With DFT (PBEsol), we obtain for Sn7S2Se2Te3 (C2/m) (ε = +3% along [100], all other strain components zero) a strain energy per atom of 7.160 meV per atom and an axial stress under uniaxial loading (tensile positive) of 2.507 GPa.
Calculations on C22H12S4 (P-1) (under an applied pressure of 1 GPa) with HSE06+D3 yield a calculated E_gap of 2.25 eV.
Calculations on SiS2 (C2) with DFT (PBEsol) yield a S-site bond length averaged over the 2 nearest neighbours of 2.141 angstrom.
Calculations on the Pt-Pd compound PtPd3 (Cmmm) with DFT (PBEsol) yield an average volume per atom of 14.6 Å3/atom.
Calculations on Ge6Se5Te (C2/m) with MACE-MPA-0 (machine-learned potential) yield an average volume per atom of 23.8 Å3/atom.
With DFT (PBEsol), we obtain for lead telluride (PbTe) (P63/mmc) (ε = +2% along [0001], all other strain components zero) a median of the energy distribution of optical transitions of 2.165 eV, a strain energy per atom of 3.053 meV per atom and an axial stress under uniaxial loading (tensile positive) of 1.472 GPa.
With vdW-DF-C09, we obtain for the Ta-Mn-Ir-Ni compound TaMnIrNi (Pmmm) a net spin moment of 0.42 μB per atom.
Calculations on CsK2AsO4 (I-42m) with r2SCAN meta-GGA yield an effective mass of electrons of 0.44 mₑ.
With vdW-DF2, we obtain for manganese nickel zinc carbide (Mn2NiZnC) (P4/mmm) an average volume per atom of 12.0 Å3/atom.
With SevenNet-l3i5 (machine-learned potential), we obtain for cesium rubidium gold selenide (CsRbAu6Se4) (Cm) (remark: without LO-TO splitting) a highest Γ-point phonon frequency of 188 cm⁻¹.
With PET-OMAD-S (machine-learned potential), we obtain for hafnium zirconium molybdenum oxide (HfZrMo4O16) (C2/m) (uniaxial [100] strain of +3%) an average volume per atom of 16.8 Å3/atom.
Calculations on Sb4SSe5 (C2/m) with DFT-LDA yield a calculated E_gap of 0.00 eV.
With HISS, we obtain for vanadium selenide (V3Se) (I-42m) (uniaxial [001] strain of +1.5%) a calculated E_gap of 0.00 eV.
With HSE06 hybrid DFT, we obtain for BeSnGe2P4 (I-4) a calculated E_gap of 0.00 eV.
Calculations on Ag4Co3IrTe8 (R-3m) (-3% biaxial strain in the (0001) plane) with TM yield a density of states within about 0.4 eV of the Fermi energy of 0.440 states/eV per atom.
With r2SCAN meta-GGA, we obtain for Rb2CaMgSb2 (P-4m2) an average volume per atom of 37.5 Å3/atom.
Calculations on CdI2-type ZrTe2 (uniaxial [1-100] strain of -0.8%) with r²SCAN+D3(BJ) yield a density of states within about 0.2 eV of the Fermi energy of 0.234 states/eV per atom, a Fermi-surface average of v_F of 4.069 10⁵ m/s, a strain energy per atom of 0.439 meV per atom and an axial stress under uniaxial loading (tensile positive) of -0.587 GPa.
Calculations on lead tin zinc telluride (Pb3Sn2ZnTe6) (C2/m) with r2SCAN meta-GGA yield a Zn-site bond length averaged over the 6 nearest neighbours of 2.992 angstrom.
With r2SCAN meta-GGA, we obtain for MoIrCo5Al (Amm2) (-0.5% biaxial strain in the (100) plane) an average volume per atom of 11.5 Å3/atom.
Calculations on indium gallium aluminum arsenide (In3Ga4AlAs8) (Pm) ((010)-plane biaxial strain: +2%) with OFR2 yield a calculated E_gap of 0.00 eV.
With r2SCAN meta-GGA, we obtain for barium aluminum zirconium oxide (BaAl2ZrO6) (P21/c) an effective mass of electrons of 0.96 mₑ.
Calculations on the Ca-Ni-Pb compound Ca8Ni3Pb (Pm) with DFT (PBEsol) yield an average volume per atom of 29.8 Å3/atom.
Calculations on Sn2CrTe2F2 (P-4m2) (+1.5% biaxial strain in the (001) plane) with DFT (PBEsol) (remark: not the ground state) yield an average volume per atom of 22.5 Å3/atom.
Calculations on chromium cobalt germanide (CrCo2Ge) (P4/mmm) (+1.6% equibiaxial strain in (110), other strain components zero) with DFT (PBEsol) yield a density of states within about 0.2 eV of the Fermi energy of 0.541 states/eV per atom, a Fermi-surface average of v_F of 2.272 10⁵ m/s, a spin polarization near E_F of 91.40 %, a max. atomic spin moment m_s of 1.976 Bohr magnetons, a strain energy per atom of 8.252 meV per atom and a mean in-plane stress σ_∥ (positive = tensile) of 7.314 GPa.
Calculations on InAl2 (I4/mmm) with HSE06 hybrid DFT (remark: doubtful: it relaxed to a cell whose proportions differ from the given one's by over 8%) yield an average volume per atom of 19.8 Å3/atom.
Calculations on MgCd3O4 (Cmmm) (Imma order) with N12 yield a ΔE_f of -1.34 eV per atom.
When unstrained MnTe (P63/mmc) is measured, the volume is 25.08 Å³/atom (diffraction). Calculations on wurtzite MnTe (P63mc) (-1% biaxial strain in the (10-10) plane) with DFT (PBEsol) (remark: not the ground state) yield an average volume per atom of 30.4 Å3/atom.
Calculations on TiCuFeAl (F-43m) with HSE06 hybrid DFT yield a B_0 of 170 GPa.
With r²SCAN+rVV10, we obtain for the Ni-Pt-Ag compound NiPtAg12 (P-1) a density of states within about 0.4 eV of the Fermi energy of 0.414 states/eV per atom.
With MACE-MPA-0 (machine-learned potential), we obtain for cobalt gallium germanide (Co3GaGe2) (P6/mmm) a single-crystal elastic constant C44 of 76.72 GPa, a Poisson's ratio (Voigt–Reuss–Hill average) of 0.272, a longitudinal acoustic velocity (polycrystalline average) of 5.893 km s⁻¹, an isotropic aggregate V_S of 3.300 km s⁻¹ and a Debye temperature (elastic) of 454.4 K.
With HSE06+D3, we obtain for C6H10N4O (P-1) an a-axis length of 7.076 angstrom, a b-axis length of 8.173 angstrom, a unit-cell parameter c of 8.398 angstrom, a mass per unit volume of 1.223 g cm⁻³, an average nearest-neighbour interatomic distance of 1.116 angstrom and a minimum first-shell distance around N of 1.012 angstrom.
With SevenNet-l3i5 (machine-learned potential), we obtain for Au6In5 (C2/m) (-4.5% uniaxial strain along [100], other dimensions held) (remark: doubtful: it relaxed to a cell whose proportions differ from the given one's by over 8%) a strain energy per atom of 14.72 meV per atom and an axial stress under uniaxial loading (tensile positive) of -5.013 GPa.